Compound	Symmetry	Case	Method	Remark	Volume [Å³ per atom]	experiment
Hf3FeIr2	P4/mmm	+1.2% biaxial strain in the (001) plane	PET-OMat-S (machine-learned potential)	-	17.2	-
C22H24S4	P-1, #2	-	r2SCAN+rVV10	-	9.8	volume 10.50 Å³/atom (293 K, diffraction)
Na2AlH5	P4/mmm	-	LDA	-	11.4	-
IrB2	Pmmn, #59	at a pressure of 5 GPa	GGA-PBEsol	-	9.3	-
Sn3Se4Te2	Cm, #8	at a pressure of 4.5 GPa	rev-vdW-DF2	-	25.1	-
Mn2MoS4Se2	P3m1, #156	-	r2SCAN+rVV10	doubtful	19.6	-
Nb3VSe10	Pm, #6	-	r²SCAN	-	28.0	-
MgMnSe2	P-4m2, #115	-	GGA-PBEsol	-	25.3	-
CaScZn2Ge2	P-3m1	-	MACE-MPA-0 (machine-learned potential)	-	19.9	-
CrPt6Bi	P4/mmm, #123	-	LDA	-	15.5	-
Ni3InSn2	P6/mmm, #191	-	r²SCAN	-	17.0	-
CoNi2Ga3	P4/mmm, #123	-	SevenNet-0 (machine-learned potential)	-	12.2	-